Computed values

- Li2SO4·H2O [P21]: r²SCAN+rVV10 cell volume per atom 9.9 Å^3/atom; vs observed: volume = 10.33 Å³/atom (diffraction)
- Mo3Ni2O8 [P63mc], r2SCAN+U relaxed structure: LC-ωPBE calculated band gap 8.14 eV; vs observed: band gap = 1.7 eV (polar hexagonal A2Mo3O8 (kamiokite type), single crystal, optical transmittance)
- RbSc(SeO3)2 [P63mc]: LAK lattice parameter a 5.641 Å, length of lattice vector c 12.141 Å; vs observed: a = 5.593, c = 12.233 Å (298 K, diffraction)
- FeTi [Pm-3m]: optB86b-vdW m_spin(Ti) 0.00 μB, m_spin(Fe) 0.00 μB
- spinel cadmium chromite [Fd-3m]: RPBE (remark: in its own antiferromagnetic order) total magnetic moment per atom 0.00 Bohr magnetons per atom
- rutile-type chromium dioxide: vdW-DF2 m_spin(Cr) 1.78 μB
- monoclinic double perovskite NbO6Sr2Yb: PBE+D3 cell volume per atom 13.9 Å^3/atom; vs observed: volume = 13.83 Å³/atom (295 K, diffraction)
- CsO8Te3Y [R-3]: r²SCAN0 calculated band gap 5.73 eV
- demicheleite-(Cl) (BiSCl) [Pnma]: DFT (PBE) (remark: it relaxed far from the starting structure) lattice parameter a 7.685 Å, lattice parameter b 3.991 Å, length of lattice vector c 11.722 Å; vs observed: a = 7.75, b = 3.994, c = 9.976 Å (powder X-ray diffraction, on the paper's own axes)
- C14 Al2Hf [P63/mmc]: r²SCANh lattice parameter a 5.234 Å, length of lattice vector c 8.634 Å; vs observed: a = 5.23, c = 8.651 Å (Zn2Mg type)
- zinc-blende indium arsenide: BEEF-vdW TO phonon wavenumber at the Brillouin zone centre 196 1/cm; vs observed: zone-centre TO phonon = 218 cm⁻¹ (table mostly at 300 K)
- RbBi2 [Fd-3m]: rVV10 cell volume per atom 38.0 Å^3/atom
- perovskite NaO3Os: vdW-DF-cx cell volume per atom 10.9 Å^3/atom
- NaV2O5 [Pmmn], on the r2SCAN+U structure: r²SCAN+U with independent particles and HSE06's gap, where absorption reaches 1 per μm calculated optical gap E_opt 1.55 eV; vs observed: optical gap = 0.9 eV (single crystal, 300 K, ellipsometry)
- Ta2AlC MAX phase [P63/mmc]: PET-OMat, harmonic, on a structure that the potential relaxed and DFT didn't (remark: without LO-TO splitting) ω_max(Γ) 659 1/cm
- calcium magnesium metasilicate diopside: revPBE static dielectric constant κ 9.1; vs observed: static permittivity = 8.3 (monoclinic C2/c, ceramic, at 8-12 GHz, corrected for porosity)